Computed values

- Cd$_{2}$AsCl (P3m1), at 6 GPa: PET-OMat-S (machine-learned potential) volume 24.9 Å³/atom
- In4Al3P3As4 (R3m), +1% biaxial strain in the (0001) plane: GFN1-xTB (tight binding) volume 24.7 Å³/atom
- H$_{2}$HgSiO$_{4}$ (Pm): MACE-MPA-0 (machine-learned potential) volume 9.2 Å³/atom
- TaNbCN (Pmm2), +2% strain applied along the [010] axis: PET-OMat-S (machine-learned potential) volume 11.5 Å³/atom
- SnPtSe$_{4}$ (P2/m), (100)-plane biaxial strain: +1%: rev-vdW-DF2 volume 23.3 Å³/atom
- FeIrNi2 (Fm-3m): GGA-PBE (remark: doubtful: a missing or small moment may come from starting with too little spin, or none) volume 11.8 Å³/atom
- TaHfC$_{2}$ (P$\bar{6}$m2): PET-OMAD-S (machine-learned potential) volume 11.5 Å³/atom
- HfZr$_{2}$N$_{3}$ (P2$_{1}$/m): r²SCAN volume 11.9 Å³/atom
- aluminum: r²SCAN volume 15.8 Å³/atom; vs expt.: volume = 16.41 Å³/atom (diffraction)
- Sn2Ge5Si (P3m1): r²SCAN volume 25.4 Å³/atom
- Hf$_{4}$ZrCN$_{4}$ (R3m): SevenNet-l3i5 (machine-learned potential) volume 12.0 Å³/atom
- In$_{2}$GaAs$_{3}$ (P6$_{3}$mc), (0001)-plane biaxial strain: +1%: LDA volume 26.2 Å³/atom